Simulation summary

1. TiVGe$_4$ (110) in F222, no. 22, d$_{slab}$ = 6.4 Å: DFT (r2SCAN) N(E) within ~0.2 eV of E$_F$ 0.507 states/eV per atom
2. Al12As9SbP2 in Pm: DFT-PBE cell volume per atom 24 Å³ per atom
3. TaNbVN$_3$ in Amm2, no. 38: DFT-PBE (remark: doubtful: it includes the strain energy of another functional's geometry) E$_f$ -1.1 eV/atom
4. IrCoGeSi in P21, (001) surface, 9.4 Å film: DFT (r2SCAN) calculated E$_g$ 0.0 eV
5. cubic Laves phase CaAl$_2$, substitutional Ge on the Al site (Ge$_\text{Al}$), 1 out of 16: DFT (LDA) N(E) within ~0.4 eV of E$_F$ 0.488 states/eV per atom
6. Si (110), H-terminated 9.7 Å slab: rev-vdW-DF2 ionization energy 4.7 eV
7. tetragonal HfO$_2$ (100), d$_{slab}$ = 9.0 Å: DFT (r2SCAN) E$_{vac}$ − E$_{CBM}$ 1.7 eV; vs lab value: HfO2 (phase not stated): electron affinity 2.7 eV
8. SnGe in P6$_3$mc, no. 186: PET-OMAD-S (machine-learned potential) elastic stiffness c44 21.59 GPa, Poisson's ratio (Voigt–Reuss–Hill average) 0.285, longitudinal wave speed c$_L$ in a polycrystal 3.804 km/s, isotropic aggregate V$_S$ 2.086 km/s, Debye temperature from elastic wave velocities 226.7 K
9. LiSi$_2$N$_3$ (110) in Cmc2$_1$, no. 36, d$_{slab}$ = 9.2 Å: DFT-PBEsol (remark: doubtful: it includes the strain energy of another functional's geometry) surface energy 1.8 J m⁻²
10. MgZn$_3$O$_4$ in Pm, no. 6, substitutional Ni on the Zn site (Ni$_\text{Zn}$) (site 2 of 6), 1 out of 12: DFT-PBE calculated largest gap near E$_F$ 0.297 eV, calculated highest occupied to lowest unoccupied eigenvalue gap 0.000 eV; vs lab value: MgZn3O4 (alloy, P63mc): band gap 3.83 eV (film, optical absorption)
11. Ga$_4$P$_2$AsSb in I$\bar{4}$, no. 82, neutral Sb on the P site (Sb$_\text{P}$) (site 2 of 2), 32-atom cell, chemical potentials of the pure elements: MACE-MPA-0 (machine-learned potential) formation enthalpy 0.9 eV
12. LuSc$_2$N$_3$ in C2/m, no. 12, substitutional Ba on the Lu site (Ba$_\text{Lu}$), 1 out of 5: DFT-PBE (remark: doubtful) substitution energy 6.8 eV
13. W$_{14}$TaMo in I$\bar{4}$2m, no. 121: PET-OMat-S (machine-learned potential) cell volume per atom 17 Å³ per atom
14. wurtzite AlP (10$\bar{1}$0) in P6$_3$mc, no. 186, d$_{slab}$ = 13.5 Å: AM05 (remark: doubtful: it includes the strain energy of another functional's geometry) surface energy 0.8 J m⁻²
15. Y2Sc2AlN5 in Cm, Pb substituting for Sc (site 1 of 2), 16.7% Pb: DFT-PBE lattice parameter a 10.87 Å, lattice parameter b 3.296 Å, unit-cell edge length c 8.111 Å, average distance from the dopant site to its 6 nearest neighbors 2.495 Å, volumetric strain based on volume per atom 2.286 %
16. MoTi in Pm-3m, (110) surface, 6.6 Å film: EAM (force field) surface energy 1.7 J m⁻²
17. Sr$_2$HfTiO$_6$ in I4/m, no. 87: DFT-PBEsol lattice parameter a 5.599 Å, unit-cell edge length c 8.050 Å, calculated density 6.549 g/cm³, mean distance to the closest neighbouring atom 2.095 Å, average nearest-neighbor distance around Sr (CN = 12) 2.823 Å
18. Ta (110) in Im$\bar{3}$m, no. 229, d$_{slab}$ = 16.4 Å: DFT-PBE mean distance to the closest neighbouring atom 2.827 Å, z$_{max}$ − z$_{min}$ of the slab's atomic positions 13.88 Å, minimum distance between any two atoms 2.791 Å
19. Ti$_2$CSi in Pmm2, no. 25, neutral missing Si atom (v$_\text{Si}$), biaxially strained by +0.8% in the (001) plane (ordered-cell indices), supercell of 32 atoms, chemical potentials of the pure elements: DFT (LDA) (remark: doubtful: it includes the strain energy of another functional's geometry) formation enthalpy 2.2 eV
20. TiTaGe2Si2 in C2, (100) surface, 8.5 Å film: DFT-PBEsol mean distance to the closest neighbouring atom 2.561 Å, z$_{max}$ − z$_{min}$ of the slab's atomic positions 6.788 Å, minimum distance between any two atoms 2.539 Å
21. GeSi2N4 in P21/m: HSE06+D3(BJ) calculated largest gap near E$_F$ 5.075 eV, calculated highest occupied to lowest unoccupied eigenvalue gap 5.075 eV
22. Pd3Au2CuSn6 in P-3m1: SevenNet-0 (machine-learned potential) modulus of rigidity (Hill average) 13.07 GPa, aggregate Young's modulus Y (VRH) 37.23 GPa, elastic stiffness c11 90.88 GPa, elastic stiffness c12 79.02 GPa, elastic stiffness c13 69.91 GPa, elastic stiffness c33 129.2 GPa
23. In$_3$Al$_2$P$_5$ (11$\bar{2}$0) in R3m, no. 160, d$_{slab}$ = 4.0 Å: PET-OMat-S (machine-learned potential) surface energy 0.5 J m⁻²
24. α-anhydrous cadmium sulfate, Sb_Cd center, site fraction 1/4: DFT (LDA) (remark: doubtful: it includes the strain energy of another functional's geometry) substitution energy 2.8 eV
25. InGaSeTe in R3m, no. 160: DFT (LDA) hole effective mass (harmonic mean over directions) 0.104 m_0, modulus of rigidity (Hill average) 16.79 GPa, aggregate Young's modulus Y (VRH) 42.15 GPa, elastic stiffness c11 77.68 GPa, elastic stiffness c12 22.12 GPa
26. LiTiPO5 in Pnma, neutral O vacancy (site 1 of 4), 32-atom cell: hybrid DFT (HSE06) calculated largest gap near E$_F$ 3.648 eV, calculated highest occupied to lowest unoccupied eigenvalue gap 3.648 eV
27. SiO$_2$ in I4$_1$/amd, no. 141: BKS (force field) cell volume per atom 8 Å³ per atom; vs lab value: SiO2 (P3221): volume 12.55 Å³/atom (diffraction)
28. MoVS$_4$ in Pmma, no. 51, two-dimensional crystal, 1L: PBE+D3(BJ) work function φ 5.9 eV
29. L10 FePt (110), d$_{slab}$ = 9.5 Å: DFT-PBEsol N(E) within ~0.2 eV of E$_F$ 0.855 states/eV per atom, max. atomic spin moment m$_s$ 3.067 μ_B
30. InS in P6$_3$/mmc, no. 194, substitutional Si on the In site (Si$_\text{In}$), 1 out of 16: PBE+D3(BJ) (remark: doubtful) net spin magnetization integrated over the cell 0.104 μ_B, max. atomic spin moment m$_s$ 0.008 μ_B
31. MgEu in Pm-3m, (110) surface, 11.3 Å film: PW91 (remark: doubtful: it includes the strain energy of another functional's geometry) surface energy 0.6 J m⁻²
32. GeSb$_2$S$_4$ in R3m, no. 160, neutral missing S atom (v$_\text{S}$) (site 3 of 4), 28-atom cell, chemical potentials of the pure elements: PET-MAD-S 1.6 (machine-learned potential) (remark: doubtful: it includes the strain energy of another functional's geometry) formation enthalpy 1.4 eV